Computed values

LiRuGa2 (space group No. 225) by GGA-PBEsol => crystal density 7.684 g/cc, avg. NN distance rNN 2.590 Å, cell parameter a 5.981 Å, average Ru-site bond length (8 nearest neighbors) 2.590 Å [lab value: a = 6.077 Å (diffraction)]
4H-ZnS (space group P63mc) by GGA-PBEsol => static dielectric constant κ 9.0 [lab value: ZnS (F-43m): static permittivity 8.9 (300 K, oscillator fit to infrared reflectivity)]
Mg2ZnO3 (space group P-3m1), +1% biaxial strain in the (0001) plane by PBE+D3(BJ) => harmonic mean of the directional hole effective masses 1.114 m0, E(ε) − E(0) 2.011 meV atom⁻¹, avg. in-plane stress (+ = tension) 3.517 GPa
wurtzite zinc(II) oxide by PBE0@PBE => computed band gap 3.29 eV [lab value: band gap 3.2 eV (bulk)]
tantalum(V) oxide (Ta2O5) (space group No. 25) by r²SCAN => cell parameter a 3.839 Å, b-axis lattice constant 7.334 Å, lattice parameter c 6.198 Å, crystal density 8.409 g/cc, avg. NN distance rNN 1.937 Å, shortest O–X distance (X in the first shell) 1.920 Å [lab value: Ta2O5 (phase not stated): density 8.2 g/cm³ (printed as specific gravity)]
TiVO4 (space group No. 119), +3.6% [001] uniaxial strain, lateral dimensions fixed by HSE => total magnetic moment per atom 0.17 μ_B/atom
barium titanium oxide (BaTiO3) (space group No. 20), +0.8% isotropic strain within the (001) plane by GGA-PBEsol => electron effective mass m* 0.70 m0 [lab value: BaTiO3 (P4mm): electron mass 6.5 m_e (n-type)]
BeZnS2 (space group No. 156) by GGA-PBE => harmonic mean of the directional hole effective masses 0.563 m0, polycrystalline shear modulus in the Voigt-Reuss-Hill approximation 43.03 GPa, VRH Young's modulus 109.1 GPa, elastic stiffness constant C11 132.6 GPa, elastic stiffness constant C12 51.07 GPa